Calculated properties

Task: estimate the LDA result for SrCuSF (space group P4/nmm).
Answer: calculated minimum direct band gap 1.536 eV
When it is measured, the band gap is 3.1 eV.

Task: estimate the PET-OMat-S (machine-learned potential) result for CaNiSi2 (space group P63/mmc).
Answer: lowest zone-centre optic mode frequency (negative when imaginary) 73.37 cm^-1

Q: What does HSE06 give for PbCdSn2Se4 (space group P-1) (remark: doubtful: it includes the strain energy of another functional's geometry)?
A: The ΔE vs. P2/m order is -9.372 meV/atom.

Task: estimate the LAK result for tetragonal LaPtGa5 (space group #123) (remark: doubtful: it includes the strain energy of another functional's geometry).
Answer: ΔEf -0.59 eV per atom

Task: estimate the MACE-MPA-0 (machine-learned potential) result for Co2Pt2NiAl5 (space group Amm2) (+2.4% uniaxial strain along [010]).
Answer: V/N 13.1 Å3/atom

Q: What does SevenNet-0 (machine-learned potential) give for tetragonal La2In2Ge2O (space group #139) (remark: without LO-TO splitting)?
A: The highest Γ-point phonon frequency is 324 cm^-1.

Q: What does PBEsol give for rhombohedral CaSbO3 (space group #148) (+4.5% shear strain between [11-20] and [0001])?
A: The median of the energy distribution of optical transitions is 5.666 eV, the elastic strain energy is 4.777 meV/atom and the shear stress σs is 2.457 GPa.

Task: estimate the r2SCAN result for monoclinic Au7Ag2In2 (space group #12).
Answer: V/N 19.3 Å3/atom

Task: estimate the r2SCAN result for titanium dioxide-B (+1% uniaxial strain along [100]).
Answer: a 12.34 Å, unit-cell edge length b 3.730 Å, c-axis length 6.552 Å, crystal density 3.685 g/cm^3, mean nearest-neighbour (NN) spacing 1.856 Å and d_min(O–first shell) 1.770 Å
Measurements on TiO2 (C2/m) find a = 12.197, b = 3.754, c = 6.535 Å (on the paper's own axes). Measurements on unstrained TiO2 (TiO2(B), monoclinic, C2/m) find a density of 3.73 g/cm³.

Q: What does vdW-DF-cx give for Au6Pd2Sn3Sb (space group Pmm2) (on the lattice of Ni6Pd2Sn3Sb)?
A: The D(E) averaged from about 0.4 eV below to about 0.4 eV above EF is 0.347 states/eV per atom.

Q: What does r2SCAN give for B11 TiAu (space group #129) (-2% biaxial strain in the (001) plane)?
A: The a is 3.261 Å, the c-axis length is 6.262 Å, the crystal density is 12.21 g/cm^3, the mean nearest-neighbour (NN) spacing is 2.706 Å, the d_min(Ti–first shell) is 2.706 Å and the longest Ti–X distance (X = first-shell neighbor) is 3.261 Å.
Experimentally, unstrained TiAu (P4/nmm) has a = 3.335, c = 6.028 Å.

Task: estimate the r2SCAN result for Ti3Ru3IrPt2Sn3 (space group Imm2) (remark: doubtful: the average over energy may be far from the value at the Fermi level itself, and can even change the other way).
Answer: D(E) averaged from about 0.4 eV below to about 0.4 eV above EF 0.319 states/eV per atom

Task: estimate the r2SCAN result for orthorhombic MgLa3N (space group #47).
Answer: D(E) averaged from about 0.2 eV below to about 0.2 eV above EF 0.973 states/eV per atom

Q: What does LDA give for GeZnSi2O6 (space group P3m1) (remark: doubtful: it includes the strain energy of another functional's geometry)?
A: The ΔEf is -1.86 eV per atom.

Q: What does MACE-MPA-0 (machine-learned potential) give for Ta2Co3Si (space group P63/mmc)?
A: The ΔEf is -0.50 eV per atom.

Task: estimate the r2SCAN result for tetragonal SnTiSe4 (space group #112) (on the lattice of SnGeSe4).
Answer: D(E) averaged from about 0.4 eV below to about 0.4 eV above EF 0.148 states/eV per atom